Computed values

- K6CdF8 (Fm-3m): r²SCAN (remark: without LO-TO splitting) highest zone-center phonon frequency 359 cm⁻¹
- cubic indium zinc sulfide: r²SCAN (remark: without LO-TO splitting) highest zone-center phonon frequency 357 cm⁻¹
- CsAl(NH2)4 (No. 85): r²SCAN+rVV10 (remark: without LO-TO splitting) highest zone-center phonon frequency 3560 cm⁻¹
- Rb2AgVSe4 (No. 70): r²SCAN+rVV10 (remark: without LO-TO splitting) highest zone-center phonon frequency 370 cm⁻¹
- Ba2ZnSbO6 (R-3m): r²SCAN (remark: without LO-TO splitting) highest zone-center phonon frequency 733 cm⁻¹
- CuC6O4N8H4 (No. 2): r²SCAN+rVV10 (remark: without LO-TO splitting) highest zone-center phonon frequency 3233 cm⁻¹
- Sr3MnTi2O9 (No. 164): r²SCAN+U (remark: without LO-TO splitting) highest zone-center phonon frequency 830 cm⁻¹
- calcium zirconium borate (CaZr(BO3)2) (No. 148): r²SCAN (remark: without LO-TO splitting) highest zone-center phonon frequency 1239 cm⁻¹
- α-cuprous aluminum chloride: r²SCAN (remark: without LO-TO splitting) highest zone-center phonon frequency 511 cm⁻¹
- Sr2CuTeO6 (I4/m): r²SCAN (remark: without LO-TO splitting) highest zone-center phonon frequency 712 cm⁻¹ [observed: highest zone-centre phonon 750.6 cm⁻¹ (polycrystal, 295 K, Raman)]
- CaMg2BiAs (No. 156): r²SCAN+rVV10 (remark: without LO-TO splitting) highest zone-center phonon frequency 268 cm⁻¹
- Ba2SiSe3S (No. 11): r²SCAN+rVV10 (remark: without LO-TO splitting) highest zone-center phonon frequency 504 cm⁻¹
- La2ZnO4 (C2/m): r²SCAN (remark: has imaginary modes; without LO-TO splitting) highest zone-center phonon frequency 665 cm⁻¹
- CsAu3S2 (No. 164): r²SCAN+rVV10 (remark: without LO-TO splitting) highest zone-center phonon frequency 335 cm⁻¹
- GaMo4Se8 (No. 216): r²SCAN (remark: has imaginary modes; without LO-TO splitting) highest zone-center phonon frequency 343 cm⁻¹
- AlTiN2 (P4/mmm): r²SCAN (remark: without LO-TO splitting) highest zone-center phonon frequency 620 cm⁻¹
- lanthanum yttrium sulfide (LaYS3) (No. 62): r²SCAN (remark: without LO-TO splitting) highest zone-center phonon frequency 321 cm⁻¹
- AgAlCl5 (No. 15): r²SCAN+rVV10 (remark: without LO-TO splitting) highest zone-center phonon frequency 534 cm⁻¹
- LiYSiO4 (No. 14): r²SCAN (remark: without LO-TO splitting) highest zone-center phonon frequency 1002 cm⁻¹
- zinc silicon diarsenide (ZnSiAs2) (No. 160): r²SCAN (remark: without LO-TO splitting) highest zone-center phonon frequency 439 cm⁻¹
- BiSiTe3 (No. 148): r²SCAN+rVV10 (remark: without LO-TO splitting) highest zone-center phonon frequency 495 cm⁻¹
- Sr2ZnAs2 (No. 72): r²SCAN+rVV10 (remark: without LO-TO splitting) highest zone-center phonon frequency 212 cm⁻¹
- K2Mg3Cl8 (No. 12): r²SCAN+rVV10 (remark: without LO-TO splitting) highest zone-center phonon frequency 337 cm⁻¹
- CaBi2O4 (No. 12): r²SCAN+rVV10 (remark: without LO-TO splitting) highest zone-center phonon frequency 514 cm⁻¹
- ZrV(PO4)2 (No. 12): r²SCAN+U (remark: without LO-TO splitting) highest zone-center phonon frequency 1222 cm⁻¹
- copper sesquioxide (Cu2O3) (No. 43): r²SCAN (remark: without LO-TO splitting) highest zone-center phonon frequency 644 cm⁻¹
- CeHf3O8 (P1): r²SCAN (remark: without LO-TO splitting) highest zone-center phonon frequency 714 cm⁻¹
- Ti3Nb2C4 (No. 12): r²SCAN (remark: without LO-TO splitting) highest zone-center phonon frequency 705 cm⁻¹
- Ba3PdSn2O9 (No. 164): r²SCAN (remark: without LO-TO splitting) highest zone-center phonon frequency 755 cm⁻¹
- NiP2O6 (C2/c): r²SCAN+U (remark: without LO-TO splitting) highest zone-center phonon frequency 1267 cm⁻¹
- (O2)PdF5 (No. 1): r²SCAN+rVV10 (remark: has imaginary modes; without LO-TO splitting) highest zone-center phonon frequency 1745 cm⁻¹
- UVO5 (No. 57): r²SCAN+U (remark: without LO-TO splitting) highest zone-center phonon frequency 998 cm⁻¹